Computed values

Formula	Space group	System	Theory	Remark	Ionization potential [eV]	measured
Hf3SnSe2S6	-	neutral Se-on-S antisite (next to 2 Hf and 1 Sn) in a sheet, 36-atom cell	r²SCAN	-	6.56	-
wurtzite GaN	P63mc	(10-10) surface plane, t_film = 5.6 Å	PBE+D3(BJ)	-	5.71	GaN (P63mc): ionisation energy = 7.5 eV (p-type; sum of electron affinity and band gap)
tin beryllium sulfide SnBeS2	Cm	two-dimensional (2D) nanosheet, 4 ML	PBE+D3(BJ)	doubtful	6.03	-
K2HCl	R-3m	(11-20) surface plane, t_film = 8.6 Å	r²SCAN	-	4.18	-
α-V2O5	Pmmn	(010) surface, 11.6 Å film	PBEsol	-	6.66	-
monoclinic KO3Cl	P21/m	(010) surface plane, t_film = 11.2 Å	PBEsol	-	6.79	-
r-BN	R3m	two-dimensional (2D) nanosheet, 4 ML	vdW-DF2	doubtful	5.78	-
Bi3SbSe6	-	neutral vacancy on the Se sublattice (V_Se) (site 2 of 6) in a sheet, 20 atoms per supercell	LDA	doubtful	5.35	-
cesium barium iodide CsBaI3	Pnma	(010) surface plane, t_film = 10.5 Å	r²SCAN	-	6.05	-
indium gallium sulfide InGaS2	P-3m1	two-dimensional (2D) nanosheet, 2 ML	HSE06@PBE	-	6.71	-
ilmenite MgSnO3	-	(0001) surface plane, t_film = 13.9 Å	PBE	-	5.95	-
indium gallium arsenide In2GaAs3	I-4m2	(100) surface plane, t_film = 8.3 Å	PBEsol+D3	-	4.84	-
AlBN2	-	C-for-N substitution (C_N) (next to 2 B) in a sheet, 1-in-16 replacement	PBE	-	5.21	-
zinc zirconium oxide ZnZrO3	R3c	(11-20) surface plane, t_film = 5.3 Å	PBEsol	-	6.64	-
cadmium zinc oxide CdZnO2	R3m	(11-20) surface plane, t_film = 5.1 Å	PBE	-	5.68	-
NaGeN	P63mc	(11-20) surface plane, t_film = 4.7 Å	PBE+D3	-	3.06	-
GeSiO4	Cmmm	(010) surface plane, t_film = 9.2 Å	HSE06@PBE	-	8.88	-
A-type Y2O3	P-3m1	(11-20) surface, 5.5 Å film	HSE06@PBE	-	5.05	-
TiO2(B)	-	(100) surface plane, t_film = 5.8 Å	vdW-DF-cx	doubtful: a label or description may not fit the structure that was computed	5.86	TiO2 (anatase, I41/amd): ionisation energy = 7.3 eV (valence band maximum relative to vacuum)
Ge2N2O	Cmc21	(110) surface, 14.8 Å film	PBEsol	-	6.62	-
WZ InAs	-	(10-10) surface plane, t_film = 11.3 Å	LDA	-	5.10	InAs (F-43m): ionisation energy = 5.3 eV (photoemission threshold)
potassium bismuth sulfide KBiS2	R-3m	(11-20) surface plane, t_film = 6.2 Å	PBE	-	4.26	-
cadmium zinc selenide CdZn4Se5	I-4m2	(100) surface plane, t_film = 8.2 Å	PBE	-	5.66	-
gallium aluminum arsenide GaAl4As5	Cm	(010) surface plane, t_film = 8.0 Å	r²SCAN	-	5.58	-
MoSSe	P63mc	two-dimensional (2D) nanosheet, 1L	HSE06@PBE	doubtful	6.18	-
InAl2AsSb2	Cm	(010) surface plane, t_film = 8.7 Å	HSE06+D3(BJ)	-	5.30	-
cadmium mercury zinc telluride Cd3HgZnTe5	Cm	(010) surface plane, t_film = 9.1 Å	PBE	-	5.13	-
3R-GaSe	-	two-dimensional (2D) nanosheet, 2 ML	PBE+D3(BJ)	-	5.46	GaSe (P-6m2): ionisation energy = 5.4 eV (ultraviolet photoemission in ultrahigh vacuum)
Ga2AlAsSb2	Imm2	(100) surface plane, t_film = 8.5 Å	revPBE	-	4.52	-
LiCuBr2	Pmn21	(100) surface, 6.0 Å film	PBE	-	5.24	-
Cd2SeTe	R3m	(11-20) surface plane, t_film = 8.9 Å	vdW-DF	-	5.54	-
In2SeS	Pmn21	(100) surface, 4.0 Å film	HSE06@PBE	-	5.83	-